Computed values

| formula | symmetry | case | functional | remark | result | experiment |
|---|---|---|---|---|---|---|
| Ga₅P₄Sb | Imm2, #44 | - | HSE06 | - | calculated minimum direct band gap 1.456 eV | - |
| BaTa2O6 | P4/mmm | - | r2SCAN+rVV10 | - | calculated minimum direct band gap 3.051 eV | BaTa2O6 (tetragonal, P4/mbm): band gap = 3.8 eV |
| H₃OI | R3m, #160 | - | DD-RSH-CAM | - | calculated minimum direct band gap 6.621 eV | - |
| Ba₃HfZrTiO₉ | P3m1, #156 | under biaxial strain of -1% in the (0001) plane | M06-SX | - | calculated minimum direct band gap 4.886 eV | - |
| Rb2HfCl2I4 | C2/m | - | HSEsol | - | calculated minimum direct band gap 3.290 eV; hole eff. mass (directional harmonic avg.) 1.148 m_0 | - |
| CrTe2 | P63/mmc | - | HSE12 | not the ground state; doubtful | calculated minimum direct band gap 1.090 eV | - |
| Mg₂SeTe | R3m, #160 | -3.6% equibiaxial strain in (0001), other strain components zero | PBEsol | - | calculated minimum direct band gap 1.675 eV | - |
| 2H-ZnSe | - | under biaxial strain of -1% in the (11-20) plane | DD-RSH-CAM | - | calculated minimum direct band gap 2.944 eV | unstrained ZnSe (wurtzite, P63mc): band gap = 2.8 eV |
| tetragonal rutile SnO₂ | - | +3.6% axial strain along [001] at fixed cross-section | GW (G0W0 from r2SCAN) | - | calculated minimum direct band gap 2.286 eV | unstrained SnO2 (rutile, P42/mnm): band gap = 3.5 eV |
| ZnAlPS | R3m, #160 | under biaxial strain of +1% in the (10-10) plane | HSE06 | - | calculated minimum direct band gap 3.015 eV | - |
| InAlP₂ | Pmm2, #25 | - | MS2 | - | calculated minimum direct band gap 1.813 eV | In0.5Al0.5P (zincblende random alloy, F-43m): smallest direct gap = 2.6 eV (film, low-temperature optical absorption) |
| Mg₂Te₃O | P2₁, #4 | - | DD-PBE0 | - | calculated minimum direct band gap 1.992 eV | - |